First-principles data

Within N12, CrNi2Ag in P4/mmm (at 10 GPa) is found to have a cell volume per atom of 12 Å3/atom. Within PET-OMAD-S (machine-learned potential), BaRh2Sn in R-3m, rhombohedral (+0.75% uniaxial strain along [0001]) is found to have a cell volume per atom of 24 Å3/atom. Within LDA, GeSi3 in P-6m2, hexagonal is found to have a cell volume per atom of 20 Å3/atom. Within PBEsol, SnSi3 in P-4m2, tetragonal (-3% uniaxial strain along [100]) is found to have a cell volume per atom of 23 Å3/atom. Within r2SCAN+D4, CuBC4N4 in P-43m, cubic (-3% uniaxial strain along [001]) is found to have a cell volume per atom of 15 Å3/atom. LaSnP2 in P4/mmm, tetragonal was studied in SCAN, where its cell volume per atom equals 25 Å3/atom. Within LDA, 3R-CuGaO2 is found to have a cell volume per atom of 11 Å3/atom. Measurements on CuGaO2 (R-3m) find a volume of 11.32 Å³/atom (diffraction). Rh3Co2 in I4/mmm, tetragonal was studied in HSE06 (remark: doubtful), where its cell volume per atom equals 13 Å3/atom. V6InSb in Pm-3 was studied in r²SCAN, where its cell volume per atom equals 15 Å3/atom. Within PET-MAD-S 1.6 (machine-learned potential), CaY2SbN in P4/mmm, tetragonal is found to have a cell volume per atom of 22 Å3/atom. LaLuV2O8 in I-4m2, tetragonal was studied in PBEsol, where its cell volume per atom equals 14 Å3/atom. SeO2 in Aea2, orthorhombic was studied in SCAN+rVV10, where its cell volume per atom equals 15 Å3/atom. Measurements on SeO2 (P42/mbc) find a volume of 14.75 Å³/atom (286 K, diffraction).